DFT results

ZrCo2Si2 (I4/mmm) by r2SCAN → shear modulus 125 GPa, Young's modulus 311 GPa
TiMoN2 (Pnma) by r2SCAN → formation energy -1.10 eV/atom
olivine-type Mg2SiS4 (Pnma) by diffusion Monte Carlo on cohesion (with LDA's fixed nodes, against r2SCAN) → correction by diffusion Monte Carlo to the cohesive energy 0.00 eV per atom
trigonal Li2CeAs2 (lithium cerium arsenide) (P-3m1) by HSE06 → theoretical least direct gap 1.60 eV
Au2SnSeS2 (Cmc21) by the RPA on the volume (on r2SCAN's orbitals) → volume by the RPA 25.62 Å³ per atom
orthorhombic KCo2Se3 (potassium cobalt selenide) (Cmcm) by r2SCAN → bulk modulus 21 GPa
cubic Fe13Pt3 intermetallic (Pm-3m) by r2SCAN → magnetic moment 2.44 μB/atom
orthorhombic BaSrAuN (barium strontium gold nitride) (Cmcm), (010) slab by r2SCAN → surface energy 0.39 J/m2
monoclinic Ba3P14 (barium phosphide) (P21/c) by HSE06 → theoretical band gap 2.38 eV
tetragonal ordered Hg0.2Cd0.8S (I-4) by the RPA on the bulk modulus (on r2SCAN's orbitals) → bulk modulus by the RPA 67.4 GPa
tetragonal Mg2Pt intermetallic (I4/mcm) by r2SCAN → volume 18.8 Å³/atom
rhombohedral AgCrSe2 (silver chromium selenide) (R3m) by r2SCAN → largest atomic moment 2.93 μB, magnetisation 0.00 T, lead of parallel spins over the best other order -2 meV per magnetic atom [experimental value: ordered moment = 2.7 μB (for Cr, neutron diffraction), saturation moment per atom = 0.7 μB (hexagonal delafossite-type, polar R3m, single crystal, in a saturating field, pulsed-field magnetization)]
ilmenite AgSbO3 (R-3) by r2SCAN → theoretical band gap 0.67 eV [experimental value: band gap = 2.5 eV (ilmenite, ceramic, 300 K, spectroscopic ellipsometry)]
triclinic ordered Ba0.5Sr0.5Si2O2N2 (P1) by G0W0 from r2SCAN, before the exciton → theoretical band gap by G0W0, before the exciton 6.65 eV
Nd2MoTe4O14 (P-1) by r2SCAN+rVV10 → bulk modulus 48 GPa
rhombohedral Mn3GeO6 (R3) by r2SCAN (remark: the magnetic order is undecided) → largest atomic moment 4.03 μB, magnetisation 0.00 T, lead of parallel spins over the best other order -68 meV per magnetic atom
HfVO4 (C2/m) by the RPA on the spins' coupling (on r2SCAN+U's orbitals) (remark: too small to rank the orders) → lead of parallel spins by the RPA 0.0 meV per magnetic atom
orthorhombic BaICl (Pnma) by HSE06 → theoretical band gap 5.45 eV
tetragonal NaGaSe2 (sodium gallium selenide) (I4/mcm), (100) slab by r2SCAN+rVV10 → surface energy 0.33 J/m2
cubic YCu3Ti4O12 (yttrium copper titanium oxide) (Im-3) by r2SCAN → density 5.43 g/cm³, energy above competing phases 32 meV/atom, cohesive energy 6.09 eV/atom, states at Fermi level 0.27 per eV per atom
orthorhombic Co3Pt2 intermetallic (Fdd2) by r2SCAN → density 14.51 g/cm³, energy above competing phases 99 meV/atom, cohesive energy 5.14 eV/atom, states at Fermi level 0.78 per eV per atom
monoclinic GaVO4 (gallium vanadium oxide) (P2/c) by HSE06 → theoretical least direct gap 2.82 eV
tetragonal La4Al3O10 (lanthanum aluminum oxide) (I4/mmm) by r2SCAN → density 6.68 g/cm³, energy above competing phases 45 meV/atom, cohesive energy 6.75 eV/atom, states at Fermi level 0.14 per eV per atom
hexagonal Cu3Ge (copper germanide) (P63/mmc) by r2SCAN → shear modulus 49 GPa, Young's modulus 133 GPa